Relaxed structures from a DFT study of interstitial Ni in ZrSiO4 (I41/amd)

They can include metastable forms and reference structures, such as a clean host or a free molecule. Learned potentials proposed many of the starting structures, and made any amorphous part.

A periodic cell (NiO64Si16Zr16, charge +2, atomic moments summing to 1.9 μB), relaxed in r2SCAN with forces of up to 0.39 eV/Å left:
97
Lattice="6.6226 -6.6226 5.988 6.6226 6.6226 5.988 -6.6226 -6.6226 5.988" pbc="T T T"
Ni 1.653 0.136 1.501
O 1.24 -1.509 2.647
O -1.217 -1.716 2.664
Si -0.002 -1.627 3.74
Zr 3.374 1.68 3.772
O 3.338 -0.446 4.148
O 3.323 -2.882 4.183
O 0.065 -2.861 4.785
O -0.03 -0.409 4.807
Zr 0.026 -4.959 5.223
Si 3.314 -1.645 5.252
O -2.078 -4.88 5.588
O 2.086 1.645 5.614
O 2.086 -4.975 5.678
O 4.506 -4.964 5.656
O 4.53 1.67 5.671
O -4.579 -5.106 5.921
O 2.09 -1.642 6.312
O 4.533 -1.645 6.319
Si -3.174 -4.894 6.742
Zr 0.001 -1.653 6.744
Zr 6.62 -1.642 6.746
Si 3.288 1.656 6.72
Zr 6.475 4.848 6.684
Si 3.301 -4.965 6.753
O 6.52 -3.733 7.14
O -0.029 -6.183 7.157
O 6.386 -6.189 7.193
O -0.003 -3.745 7.156
O 6.624 0.431 7.154
O 6.658 2.858 7.16
O -3.08 -6.19 7.787
O 3.336 -6.183 7.825
O -3.212 -3.732 7.842
O 3.311 -3.747 7.827
O 3.29 0.441 7.799
O 3.279 2.873 7.797
Si 0.006 -4.964 8.228
Si 6.483 -4.895 8.24
Zr 3.304 -1.658 8.238
Si 6.635 1.636 8.232
Zr -3.169 -8.399 8.294
Zr 3.294 -8.274 8.251
O -1.17 -8.313 8.675
O 1.239 -8.259 8.659
O 5.389 -1.667 8.677
O 7.833 -1.666 8.655
O -1.226 -1.645 8.664
O 1.217 -1.641 8.669
O 7.889 -5.106 9.058
O -1.2 -4.964 9.325
O 1.222 -4.975 9.303
O 7.845 1.638 9.311
O 5.404 1.658 9.277
O 5.388 -4.882 9.394
Si 0.047 -8.284 9.749
Si 6.619 -1.665 9.736
Si -0.007 -1.645 9.731
Zr 9.921 1.628 9.749
Zr 3.336 1.656 9.678
Zr 3.283 -4.959 9.76
O 3.263 -9.521 10.171
O 3.327 -7.066 10.161
O 3.242 -2.86 10.195
O 9.89 -2.882 10.158
O 3.337 -0.409 10.175
O 9.919 -0.442 10.162
O 0.037 -9.504 10.811
O 0.01 -7.063 10.808
O -0.016 -2.882 10.798
O 6.668 -2.899 10.797
O -0.031 -0.445 10.834
O 6.603 -0.443 10.809
Zr -0.066 -11.566 11.209
Si 3.312 -8.287 11.233
Zr 0.009 -4.992 11.217
Si 9.881 -1.662 11.222
Si 3.308 -1.629 11.242
Zr 6.59 -4.968 11.297
O 2.084 -4.983 11.66
O 4.525 -4.962 11.693
O 2.097 -8.289 12.314
O 4.541 -8.291 12.293
O 4.524 -1.715 12.316
O 11.1 -1.692 12.295
O 8.691 -1.636 12.312
O 2.066 -1.511 12.334
Si 3.295 -4.987 12.738
Zr 6.635 -1.651 12.719
O 6.639 -6.181 13.172
O 6.65 -3.748 13.175
O 3.304 -6.193 13.815
O 3.27 -3.765 13.811
Zr 3.311 -8.263 14.222
Si 6.64 -4.967 14.25
O 5.398 -4.953 15.3
O 7.843 -4.977 15.355

A periodic cell (NiO64Si16Zr16, charge +4), relaxed in r2SCAN:
97
Lattice="6.6226 -6.6226 5.988 6.6226 6.6226 5.988 -6.6226 -6.6226 5.988" pbc="T T T"
Ni 1.646 0.136 1.494
O -1.199 -1.712 2.635
O 1.269 -1.381 2.625
Si -0.011 -1.579 3.732
Zr 3.417 1.673 3.784
O 3.357 -0.458 4.144
O 3.326 -2.902 4.187
O 0.107 -2.845 4.728
O -0.035 -0.376 4.807
Zr 0.022 -4.965 5.204
Si 3.315 -1.653 5.253
O -2.134 -4.904 5.553
O 2.073 1.637 5.56
O 2.073 -4.98 5.676
O 4.494 -5.017 5.666
O 4.532 1.679 5.651
O -4.66 -5.224 6.132
O 4.533 -1.66 6.318
O 2.088 -1.649 6.308
Zr 6.421 4.798 6.634
Zr 0.002 -1.661 6.735
Zr 6.611 -1.651 6.746
Si 3.269 1.653 6.677
Si 3.28 -4.971 6.76
Si -3.154 -4.901 6.752
O -0.048 -6.188 7.13
O -0.019 -3.754 7.125
O 6.445 -3.764 7.105
O 6.62 0.418 7.139
O 6.701 2.85 7.149
O 6.458 -6.255 7.193
O -3.165 -6.254 7.771
O 3.343 -6.188 7.831
O 3.312 -3.755 7.836
O 3.282 0.443 7.758
O 3.267 2.874 7.754
O -3.151 -3.765 7.856
Zr 3.28 -8.268 8.244
Si 0.013 -4.971 8.201
Si 6.445 -4.9 8.208
Zr 3.292 -1.661 8.226
Si 6.651 1.619 8.214
Zr -3.128 -8.447 8.326
O 1.241 -8.254 8.645
O -1.239 -1.658 8.643
O 7.817 -1.706 8.64
O -1.159 -8.32 8.673
O 5.37 -1.687 8.678
O 1.207 -1.649 8.652
O 7.951 -5.223 8.832
O -1.2 -5.017 9.295
O 1.22 -4.981 9.286
O 7.845 1.608 9.308
O 5.418 1.67 9.253
O 5.426 -4.902 9.408
Zr 3.372 1.661 9.584
Si 0.065 -8.296 9.746
Si -0.021 -1.653 9.707
Si 6.606 -1.683 9.728
Zr 3.272 -4.964 9.757
Zr 9.898 1.595 9.75
O 9.868 -2.9 10.149
O 9.9 -0.459 10.141
O 3.249 -9.541 10.152
O 3.328 -7.076 10.153
O 3.185 -2.844 10.232
O 3.324 -0.376 10.154
O 0.049 -9.523 10.8
O 0.015 -7.082 10.808
O -0.033 -2.902 10.773
O 6.668 -2.919 10.796
O -0.061 -0.458 10.817
O 6.59 -0.455 10.797
Zr -0.124 -11.573 11.177
Si 3.311 -8.305 11.22
Zr 0.018 -5.027 11.199
Si 9.851 -1.673 11.202
Si 3.303 -1.578 11.229
Zr 6.545 -4.961 11.364
O 2.072 -5.013 11.641
O 4.5 -4.951 11.697
O 2.099 -8.33 12.308
O 4.546 -8.309 12.272
O 4.492 -1.711 12.325
O 11.076 -1.696 12.275
O 8.676 -1.632 12.304
O 2.025 -1.382 12.339
Si 3.266 -5.003 12.735
Zr 6.637 -1.646 12.704
O 6.636 -6.18 13.19
O 6.651 -3.749 13.195
O 3.297 -6.205 13.809
O 3.217 -3.773 13.801
Zr 3.305 -8.274 14.204
Si 6.649 -4.969 14.272
O 5.385 -4.945 15.297
O 7.844 -4.986 15.389

A periodic cell (NiO64Si16Zr16), relaxed in r2SCAN with forces of up to 0.13 eV/Å left:
97
Lattice="6.6226 -6.6226 5.988 6.6226 6.6226 5.988 -6.6226 -6.6226 5.988" pbc="T T T"
O 1.218 -1.768 2.678
O -1.221 -1.664 2.664
Si -0.008 -1.668 3.744
Zr 3.326 1.685 3.772
O 3.332 -2.871 4.18
O 3.289 -0.427 4.156
O -0.021 -2.871 4.833
O 0.019 -0.425 4.789
Zr -0.003 -4.958 5.247
Si 3.31 -1.638 5.242
O -4.491 -4.733 5.548
O 4.525 -4.942 5.648
O 2.09 -4.954 5.667
O -2.087 -4.938 5.663
O 2.099 1.656 5.691
O 4.536 1.653 5.661
O 2.091 -1.646 6.313
O 4.532 -1.629 6.31
Si -3.335 -4.887 6.705
Si 3.317 -4.947 6.733
Zr 6.624 -1.662 6.739
Zr 0 -1.648 6.732
Si 3.324 1.661 6.745
Zr 6.566 4.899 6.712
O 6.598 2.84 7.144
O 0.002 -6.175 7.163
O 6.413 -6.186 7.16
O 0.004 -3.734 7.173
O 6.629 -3.741 7.151
O 6.639 0.417 7.168
Ni -5.001 -6.47 7.369
O -3.192 -6.154 7.794
O 3.319 -6.168 7.804
O -3.3 -3.718 7.827
O 3.32 -3.727 7.803
O 3.33 0.443 7.814
O 3.326 2.891 7.803
Zr 3.309 -8.255 8.23
Si 0.007 -4.958 8.238
Zr 3.311 -1.638 8.237
Si 6.63 1.638 8.235
Zr -3.282 -8.325 8.259
Si 6.68 -4.935 8.258
O -1.207 -8.267 8.663
O 1.229 -8.271 8.663
O 1.222 -1.651 8.658
O 5.399 -1.651 8.661
O 7.841 -1.661 8.67
O -1.223 -1.638 8.655
O -1.212 -4.967 9.312
O 1.23 -4.964 9.306
O 5.424 -4.949 9.307
O 5.416 1.657 9.308
O 7.852 1.67 9.302
O 7.828 -4.78 9.427
Si 0.011 -8.275 9.732
Zr 3.333 -4.949 9.721
Si -0.002 -1.651 9.724
Si 6.615 -1.645 9.738
Zr 3.326 1.693 9.713
Zr 9.935 1.658 9.737
O 3.352 -9.45 10.121
O 3.32 -2.86 10.149
O 3.311 -7.027 10.157
O 9.942 -2.862 10.166
O 3.295 -0.409 10.179
O 9.922 -0.424 10.155
O -0.016 -9.496 10.796
O 0.01 -7.059 10.806
O -0.025 -2.885 10.783
O 6.582 -2.84 10.838
O 0.009 -0.439 10.805
O 6.617 -0.414 10.799
Zr -0.005 -11.579 11.211
Si 3.317 -8.255 11.22
Zr 0.012 -4.981 11.223
Zr 6.623 -4.941 11.239
Si 3.318 -1.648 11.226
Si 9.909 -1.64 11.228
O 4.528 -4.959 11.647
O 2.092 -4.946 11.656
O 2.094 -8.275 12.291
O 4.532 -8.259 12.296
O 2.085 -1.715 12.3
O 4.521 -1.647 12.313
O 8.693 -1.639 12.298
O 11.123 -1.649 12.297
Si 3.314 -4.969 12.721
Zr 6.617 -1.64 12.729
O 6.613 -6.185 13.141
O 6.613 -3.737 13.16
O 3.307 -6.188 13.791
O 3.342 -3.763 13.808
Zr 3.307 -8.265 14.224
Si 6.621 -4.969 14.216
O 5.406 -4.975 15.296
O 7.846 -4.98 15.273

A periodic cell (NiO64Si16Zr16, charge -2), relaxed in r2SCAN with forces of up to 0.14 eV/Å left:
97
Lattice="6.6226 -6.6226 5.988 6.6226 6.6226 5.988 -6.6226 -6.6226 5.988" pbc="T T T"
O -1.24 -1.667 2.665
O 1.219 -1.639 2.66
Si 0.005 -1.604 3.733
Zr 3.261 1.62 3.709
O 3.317 -2.884 4.146
O 3.319 -0.46 4.16
O 0.014 -2.847 4.792
O -0.02 -0.409 4.825
Zr 0.091 -4.942 5.246
Si 3.317 -1.68 5.232
O 2.178 -4.955 5.649
O 4.567 -4.996 5.583
O -4.429 -4.921 5.598
O 4.559 1.614 5.647
O -2.014 -4.983 5.675
O 2.122 1.63 5.655
O 2.092 -1.663 6.289
O 4.534 -1.695 6.309
Si -3.26 -4.986 6.715
Zr 0.005 -1.638 6.712
Si 3.347 1.595 6.718
Zr 6.679 4.997 6.674
Si 3.435 -5.054 6.782
Zr 6.624 -1.723 6.762
O 6.985 -6.188 6.96
O 0.05 -6.18 7.172
O 6.612 -3.782 7.156
O 0.043 -3.743 7.154
O 6.636 0.415 7.175
O 6.652 2.874 7.152
O 2.903 -6.349 7.702
O -3.286 -6.22 7.773
O -3.297 -3.777 7.799
O 3.272 -3.765 7.786
O 3.342 0.378 7.792
O 3.349 2.801 7.801
Zr 3.222 -8.37 8.241
Zr -3.312 -8.311 8.218
Ni 4.816 -6.414 8.164
Si 0.04 -4.957 8.247
Zr 3.325 -1.716 8.231
Si 6.655 1.655 8.222
Si 6.424 -5.032 8.28
O -1.216 -1.702 8.632
O 1.231 -1.675 8.631
O 1.164 -8.357 8.666
O -1.248 -8.276 8.669
O 7.855 -1.668 8.66
O 5.422 -1.636 8.695
O -1.217 -4.98 9.278
O 7.809 -5.046 9.288
O 1.233 -4.934 9.342
O 5.44 1.673 9.299
O 7.877 1.667 9.298
O 5.547 -4.283 9.587
Si -0.037 -8.301 9.747
Zr 3.459 -4.986 9.692
Si 0.01 -1.691 9.693
Zr 3.362 1.627 9.721
Zr 9.976 1.631 9.75
Si 6.657 -1.631 9.755
O 3.299 -2.87 10.138
O 9.951 -2.916 10.133
O 3.316 -9.533 10.158
O 3.229 -7.098 10.17
O 9.924 -0.484 10.164
O 3.328 -0.444 10.165
O 0.001 -0.458 10.729
O -0.012 -9.515 10.813
O -0.006 -7.082 10.81
O 0.019 -2.886 10.786
O 6.646 -0.376 10.791
O 6.82 -2.748 10.918
Zr 0.078 -11.616 11.239
Si 3.294 -8.31 11.228
Zr 0.04 -4.986 11.213
Zr 6.641 -4.873 11.223
Si 3.345 -1.678 11.217
Si 9.95 -1.713 11.225
O 4.546 -5.051 11.686
O 2.087 -5.003 11.695
O 2.089 -8.335 12.317
O 4.526 -8.303 12.286
O 8.742 -1.777 12.303
O 2.135 -1.716 12.292
O 4.57 -1.679 12.279
O 11.191 -1.692 12.265
Si 3.317 -5.012 12.735
Zr 6.654 -1.633 12.736
O 6.656 -6.209 13.169
O 6.629 -3.75 13.159
O 3.315 -6.226 13.817
O 3.343 -3.776 13.793
Zr 3.314 -8.309 14.219
Si 6.65 -4.981 14.219
O 5.426 -4.983 15.272
O 7.883 -4.971 15.276

A periodic cell (NiO64Si16Zr16, charge -1, atomic moments summing to 0.8 μB), relaxed in r2SCAN with forces of up to 0.15 eV/Å left:
97
Lattice="6.6226 -6.6226 5.988 6.6226 6.6226 5.988 -6.6226 -6.6226 5.988" pbc="T T T"
O -1.22 -1.709 2.67
O 1.226 -1.657 2.662
Si 0.017 -1.634 3.741
Zr 3.295 1.625 3.724
O 3.318 -2.883 4.145
O 3.32 -0.457 4.166
O 0.016 -2.858 4.81
O -0.017 -0.412 4.803
Zr 0.046 -4.949 5.241
Si 3.32 -1.68 5.235
O -4.487 -4.99 5.642
O 4.543 -4.955 5.58
O 2.133 -4.945 5.642
O -2.055 -4.985 5.668
O 2.124 1.631 5.658
O 4.561 1.624 5.657
O 2.097 -1.674 6.299
O 4.539 -1.693 6.309
Si -3.284 -4.994 6.728
Si 3.375 -4.996 6.724
Zr 6.63 -1.684 6.748
Zr 0.007 -1.645 6.725
Si 3.345 1.604 6.726
Zr 6.669 4.935 6.693
O 6.793 -6.19 7.09
O 6.647 -3.752 7.143
O 6.662 2.852 7.144
O 0.037 -6.179 7.162
O 0.023 -3.743 7.158
O 6.632 0.414 7.17
O 3.064 -6.284 7.721
O -3.287 -6.217 7.795
O -3.303 -3.774 7.798
O 3.316 -3.774 7.795
O 3.34 0.385 7.799
O 3.322 2.809 7.813
Ni 5.005 -6.434 7.931
Zr 3.257 -8.368 8.25
Zr -3.306 -8.308 8.221
Si 0.03 -4.96 8.24
Zr 3.328 -1.703 8.239
Si 6.644 1.644 8.226
Si 6.503 -4.919 8.299
O -1.213 -1.68 8.648
O 1.232 -1.664 8.643
O -1.233 -8.277 8.663
O 1.19 -8.321 8.663
O 5.424 -1.651 8.686
O 7.857 -1.656 8.659
O -1.211 -4.98 9.29
O 1.237 -4.956 9.319
O 7.831 -5.014 9.296
O 5.422 1.669 9.295
O 7.86 1.658 9.3
O 5.523 -4.374 9.548
Si -0.02 -8.295 9.738
Zr 3.417 -5.005 9.697
Si 0.013 -1.674 9.71
Zr 3.343 1.616 9.729
Zr 9.953 1.636 9.724
Si 6.655 -1.633 9.751
O 3.281 -7.113 10.149
O 3.3 -2.885 10.145
O 9.93 -2.909 10.133
O 3.3 -9.547 10.17
O 3.332 -0.454 10.159
O 9.938 -0.471 10.173
O -0.003 -9.516 10.799
O -0.001 -7.079 10.807
O 0.025 -2.89 10.784
O 0.005 -0.455 10.775
O 6.635 -0.386 10.792
O 6.788 -2.775 10.897
Zr 0.047 -11.599 11.221
Si 3.307 -8.313 11.229
Zr 0.041 -4.987 11.209
Zr 6.647 -4.897 11.244
Si 3.34 -1.684 11.219
Si 9.94 -1.707 11.226
O 2.103 -5.018 11.667
O 4.556 -5.049 11.685
O 2.095 -8.312 12.309
O 4.535 -8.303 12.292
O 11.171 -1.751 12.276
O 2.128 -1.687 12.295
O 4.564 -1.682 12.285
O 8.735 -1.72 12.313
Si 3.322 -5.013 12.726
Zr 6.648 -1.636 12.731
O 6.66 -6.202 13.161
O 6.639 -3.75 13.165
O 3.313 -6.221 13.815
O 3.332 -3.777 13.785
Zr 3.318 -8.306 14.221
Si 6.647 -4.982 14.222
O 5.424 -4.986 15.278
O 7.868 -4.98 15.292

A periodic cell (NiO64Si16Zr16, charge +1, atomic moments summing to 1 μB), relaxed in r2SCAN with forces of up to 0.18 eV/Å left:
97
Lattice="6.6226 -6.6226 5.988 6.6226 6.6226 5.988 -6.6226 -6.6226 5.988" pbc="T T T"
Ni 1.689 0.111 1.729
O 1.219 -1.754 2.689
O -1.222 -1.685 2.664
Si -0.017 -1.689 3.753
Zr 3.367 1.679 3.767
O 3.345 -2.885 4.192
O 3.32 -0.444 4.157
O -0.013 -2.889 4.837
O -0.007 -0.441 4.792
Zr 0.006 -4.977 5.241
Si 3.314 -1.65 5.253
O -2.071 -4.906 5.629
O 2.088 1.647 5.635
O 2.089 -4.97 5.674
O 4.524 -4.962 5.664
O -4.511 -4.931 5.651
O 4.525 1.662 5.67
O 2.084 -1.654 6.309
O 4.532 -1.635 6.322
Si 3.308 -4.958 6.746
Si -3.265 -4.911 6.713
Zr -0.005 -1.664 6.747
Zr 6.621 -1.64 6.736
Si 3.292 1.657 6.733
Zr 6.537 4.883 6.717
O 6.581 -3.724 7.142
O -0.015 -6.191 7.168
O 6.455 -6.171 7.189
O 0.004 -3.749 7.173
O 6.622 0.429 7.162
O 6.616 2.849 7.153
O -3.064 -6.172 7.783
O 3.326 -6.177 7.82
O -3.302 -3.74 7.828
O 3.308 -3.739 7.82
O 3.292 0.439 7.804
O 3.289 2.882 7.798
Zr 3.302 -8.267 8.244
Si 0.002 -4.97 8.237
Si 6.514 -4.891 8.237
Zr 3.306 -1.647 8.24
Si 6.622 1.639 8.24
Zr -3.221 -8.369 8.279
O -1.181 -8.301 8.664
O 1.238 -8.267 8.661
O -1.227 -1.657 8.672
O 5.394 -1.673 8.673
O 7.836 -1.655 8.654
O 1.215 -1.638 8.665
O 7.844 -5.06 9.193
O 1.219 -4.978 9.311
O -1.203 -4.948 9.33
O 7.841 1.649 9.311
O 5.4 1.651 9.298
O 5.374 -4.886 9.358
Si 0.031 -8.278 9.738
Si 6.622 -1.667 9.734
Si -0.003 -1.647 9.736
Zr 9.922 1.638 9.746
Zr 3.313 1.675 9.713
Zr 3.282 -4.954 9.752
O 3.311 -9.481 10.145
O 3.318 -7.043 10.164
O 3.241 -2.859 10.19
O 9.91 -2.879 10.161
O 3.335 -0.417 10.169
O 9.924 -0.44 10.16
O 0.015 -9.497 10.801
O 0.004 -7.057 10.803
O 0.006 -2.875 10.809
O 6.665 -2.901 10.791
O 6.608 -0.451 10.811
O -0.01 -0.439 10.827
Zr -0.024 -11.571 11.193
Si 3.313 -8.27 11.229
Zr 0.004 -4.981 11.228
Si 9.905 -1.657 11.226
Si 3.308 -1.629 11.244
Zr 6.602 -4.982 11.256
O 2.082 -4.973 11.666
O 4.525 -4.972 11.672
O 2.09 -8.282 12.298
O 4.53 -8.279 12.304
O 4.533 -1.716 12.304
O 11.125 -1.673 12.295
O 8.7 -1.642 12.306
O 2.082 -1.521 12.342
Si 3.304 -4.988 12.734
Zr 6.628 -1.66 12.722
O 6.614 -6.19 13.146
O 6.628 -3.754 13.15
O 3.302 -6.199 13.806
O 3.296 -3.773 13.81
Zr 3.307 -8.27 14.219
Si 6.618 -4.973 14.221
O 5.395 -4.968 15.293
O 7.831 -4.976 15.298

A periodic cell (NiO64Si16Zr16, charge +3, atomic moments summing to 1 μB), relaxed in r2SCAN with forces of up to 0.31 eV/Å left:
97
Lattice="6.6226 -6.6226 5.988 6.6226 6.6226 5.988 -6.6226 -6.6226 5.988" pbc="T T T"
Ni 1.653 0.201 1.503
O 1.25 -1.449 2.64
O -1.204 -1.714 2.656
Si 0.002 -1.607 3.74
Zr 3.393 1.689 3.795
O 3.344 -0.445 4.144
O 3.326 -2.889 4.189
O 0.083 -2.853 4.77
O -0.027 -0.392 4.811
Zr 0.033 -4.957 5.217
Si 3.316 -1.643 5.252
O -2.097 -4.891 5.579
O 2.081 1.647 5.6
O 2.09 -4.976 5.679
O 4.516 -4.999 5.676
O 4.535 1.677 5.667
O -4.624 -5.124 6.017
O 2.091 -1.639 6.313
O 4.534 -1.645 6.319
Si -3.17 -4.869 6.737
Zr 0.003 -1.656 6.744
Zr 6.617 -1.638 6.745
Si 3.284 1.659 6.706
Zr 6.475 4.818 6.676
Si 3.298 -4.967 6.761
O -0.035 -6.182 7.145
O -0.006 -3.748 7.148
O 6.477 -3.741 7.124
O 6.475 -6.217 7.218
O 6.626 0.427 7.151
O 6.685 2.852 7.16
O -3.168 -6.217 7.764
O 3.342 -6.182 7.836
O 3.313 -3.749 7.834
O 3.29 0.444 7.784
O 3.28 2.877 7.783
O -3.169 -3.741 7.858
Si 0.009 -4.967 8.22
Si 6.477 -4.868 8.245
Zr 3.303 -1.659 8.237
Si 6.648 1.627 8.23
Zr -3.167 -8.428 8.303
Zr 3.292 -8.269 8.255
O -1.175 -8.302 8.674
O 1.237 -8.254 8.655
O 5.386 -1.673 8.679
O 7.83 -1.683 8.652
O -1.226 -1.645 8.663
O 1.215 -1.638 8.668
O 7.931 -5.122 8.967
O -1.209 -4.999 9.305
O 1.218 -4.976 9.302
O 7.851 1.625 9.315
O 5.414 1.663 9.271
O 5.404 -4.891 9.403
Zr 3.359 1.659 9.632
Si 0.048 -8.282 9.745
Si 6.617 -1.671 9.737
Si -0.009 -1.643 9.731
Zr 3.276 -4.957 9.766
Zr 9.917 1.617 9.754
O 3.258 -9.533 10.173
O 3.329 -7.07 10.162
O 3.224 -2.852 10.21
O 9.891 -2.883 10.165
O 3.334 -0.391 10.17
O 9.917 -0.445 10.16
O 0.038 -9.506 10.804
O 0.012 -7.067 10.81
O -0.019 -2.89 10.793
O 6.673 -2.91 10.797
O -0.037 -0.444 10.838
O 6.602 -0.448 10.809
Zr -0.085 -11.557 11.186
Si 3.313 -8.293 11.234
Zr 0.014 -5.005 11.212
Si 9.882 -1.659 11.225
Si 3.304 -1.607 11.241
Zr 6.567 -4.965 11.34
O 2.079 -4.997 11.656
O 4.515 -4.958 11.699
O 2.099 -8.307 12.317
O 4.544 -8.297 12.291
O 4.512 -1.712 12.324
O 11.104 -1.681 12.297
O 8.692 -1.633 12.315
O 2.056 -1.449 12.341
Si 3.283 -4.995 12.74
Zr 6.637 -1.647 12.717
O 6.641 -6.178 13.185
O 6.651 -3.745 13.187
O 3.303 -6.196 13.818
O 3.245 -3.77 13.81
Zr 3.314 -8.259 14.222
Si 6.645 -4.964 14.263
O 5.395 -4.945 15.303
O 7.848 -4.976 15.369

A periodic cell (NiO64Si16Zr16), relaxed in r2SCAN with forces of up to 0.16 eV/Å left:
97
Lattice="6.6226 -6.6226 5.988 6.6226 6.6226 5.988 -6.6226 -6.6226 5.988" pbc="T T T"
O 1.199 -1.654 2.65
O -1.242 -1.591 2.685
Zr 3.292 1.665 3.733
Si 0.015 -1.67 3.754
O 3.276 -2.865 4.161
O 3.287 -0.427 4.161
O -0.007 -0.433 4.805
O 0.047 -2.858 4.867
Zr -0.018 -4.994 5.246
Si 3.287 -1.645 5.233
O 2.07 1.651 5.635
O -4.571 -4.983 5.677
O 2.066 -4.961 5.663
O -2.124 -4.947 5.653
O 4.503 -4.95 5.653
O 4.521 1.683 5.682
O 2.076 -1.638 6.315
O 4.509 -1.643 6.302
Si -3.337 -4.96 6.734
Si 3.287 -4.943 6.726
Zr -0.022 -1.648 6.73
Zr 6.594 -1.646 6.734
Si 3.275 1.65 6.719
Zr 6.619 4.975 6.691
O 6.842 2.853 7.043
O -0.038 -6.184 7.15
O 6.595 -6.187 7.147
O 6.625 0.444 7.132
O -0.035 -3.745 7.163
O 6.597 -3.744 7.153
O -3.323 -6.181 7.802
O 3.292 -6.159 7.796
O -3.339 -3.737 7.8
O 3.291 -3.727 7.797
O 3.267 0.446 7.803
O 3.181 2.892 7.782
Zr -3.34 -8.274 8.217
Zr 3.212 -8.23 8.212
Si -0.03 -4.966 8.225
Si 6.604 -4.968 8.22
Zr 3.287 -1.65 8.224
Si 6.655 1.674 8.198
O 1.152 -8.249 8.636
O -1.252 -1.638 8.638
O 1.192 -1.646 8.648
O -1.268 -8.286 8.653
O 5.378 -1.653 8.652
O 7.817 -1.65 8.657
Ni 5.015 3.139 8.732
O -1.246 -4.97 9.299
O 1.2 -4.971 9.284
O 5.386 -4.973 9.294
O 7.826 -4.968 9.287
O 5.408 1.398 9.32
O 7.836 1.654 9.314
Si -0.051 -8.278 9.724
Zr 3.302 -4.962 9.718
Si 6.597 -1.66 9.725
Si -0.034 -1.646 9.708
Zr 9.909 1.664 9.719
Zr 3.224 1.619 9.756
O 3.274 -7.054 10.137
O 3.287 -2.886 10.149
O 9.907 -2.867 10.148
O 3.279 -0.457 10.143
O 9.921 -0.427 10.148
O 3.172 -9.487 10.16
O -0.03 -9.497 10.792
O -0.038 -7.06 10.793
O -0.041 -2.868 10.768
O 6.594 -2.886 10.789
O 6.61 -0.456 10.815
O -0.037 -0.434 10.792
Zr -0.037 -11.581 11.22
Si 3.258 -8.265 11.222
Zr 0.007 -4.969 11.2
Zr 6.603 -4.971 11.214
Si 3.288 -1.667 11.217
Si 9.912 -1.648 11.219
O 2.106 -5.004 11.604
O 4.528 -4.965 11.647
O 4.499 -8.277 12.269
O 2.055 -8.246 12.309
O 4.506 -1.66 12.287
O 11.127 -1.663 12.298
O 2.069 -1.635 12.281
O 8.679 -1.624 12.278
Si 3.299 -4.967 12.706
Zr 6.585 -1.662 12.712
O 6.597 -6.18 13.136
O 6.611 -3.743 13.145
O 3.288 -6.18 13.786
O 3.28 -3.741 13.772
Zr 3.281 -8.268 14.211
Si 6.584 -4.966 14.21
O 5.362 -4.957 15.276
O 7.784 -4.989 15.303

A periodic cell (NiO64Si16Zr16), relaxed in r2SCAN with forces of up to 0.20 eV/Å left:
97
Lattice="6.6226 -6.6226 5.988 6.6226 6.6226 5.988 -6.6226 -6.6226 5.988" pbc="T T T"
O -1.238 -1.697 2.673
O 1.215 -1.656 2.659
Si -0.006 -1.659 3.73
Zr 3.333 1.676 3.748
O 3.299 -2.86 4.154
O 3.299 -0.427 4.164
O 0.007 -2.874 4.806
O -0.012 -0.431 4.792
Zr 0.017 -4.964 5.223
Si 3.301 -1.645 5.234
O -2.051 -4.946 5.638
O 4.505 -4.922 5.631
O -4.462 -4.747 5.623
O 2.089 1.664 5.648
O 2.084 -4.966 5.657
O 4.531 1.667 5.658
O 2.082 -1.65 6.305
O 4.525 -1.647 6.299
Ni -5.018 -6.397 6.459
Si 3.305 -4.951 6.723
Si -3.232 -4.914 6.739
Zr -0.011 -1.653 6.721
Zr 6.618 -1.654 6.719
Si 3.305 1.664 6.721
Zr 6.553 4.931 6.726
O 6.615 -3.743 7.15
O 6.629 0.424 7.149
O 6.632 2.851 7.144
O -0.001 -6.184 7.157
O 6.436 -6.197 7.205
O 0.007 -3.743 7.151
O 3.328 -6.172 7.792
O -3.15 -6.149 7.843
O -3.272 -3.719 7.823
O 3.304 -3.737 7.798
O 3.309 0.445 7.79
O 3.294 2.883 7.794
Zr -3.301 -8.282 8.245
Zr 3.3 -8.263 8.221
Si 0.009 -4.96 8.224
Si 6.601 -4.938 8.241
Zr 3.299 -1.646 8.217
Si 6.63 1.642 8.219
O 1.215 -8.264 8.649
O -1.238 -1.685 8.614
O 5.397 -1.654 8.643
O 7.834 -1.654 8.646
O -1.223 -8.281 8.651
O 1.204 -1.641 8.662
O 1.233 -4.963 9.289
O 7.847 -4.981 9.28
O -1.199 -4.947 9.311
O 5.398 -4.918 9.324
O 5.407 1.657 9.281
O 7.847 1.652 9.293
Si -0.003 -8.266 9.72
Zr 3.313 -4.953 9.725
Si -0.041 -1.663 9.709
Si 6.614 -1.653 9.718
Zr 3.325 1.695 9.694
Zr 9.933 1.665 9.715
O 3.312 -9.469 10.126
O 3.304 -7.037 10.142
O 3.325 -2.862 10.132
O 9.91 -2.86 10.145
O 3.325 -0.418 10.132
O 9.926 -0.423 10.144
O -0.005 -9.477 10.792
O -0.004 -7.044 10.786
O -0.022 -2.883 10.782
O 6.621 -2.872 10.79
O -0.153 -0.446 10.763
O 6.609 -0.432 10.788
Zr -0.039 -11.57 11.196
Si 3.306 -8.259 11.209
Zr 0.007 -4.963 11.213
Zr 6.618 -4.966 11.225
Si 3.341 -1.644 11.196
Si 9.903 -1.642 11.214
O 4.533 -4.951 11.65
O 2.094 -4.949 11.64
O 2.088 -8.264 12.284
O 4.527 -8.267 12.275
O 2.092 -1.692 12.255
O 11.102 -1.674 12.301
O 4.53 -1.645 12.293
O 8.685 -1.63 12.284
Si 3.311 -4.951 12.714
Zr 6.617 -1.652 12.715
O 6.619 -6.186 13.135
O 6.639 -3.742 13.139
O 3.305 -6.172 13.782
O 3.305 -3.731 13.786
Zr 3.301 -8.255 14.203
Si 6.625 -4.966 14.206
O 7.837 -4.985 15.286
O 5.389 -4.945 15.258
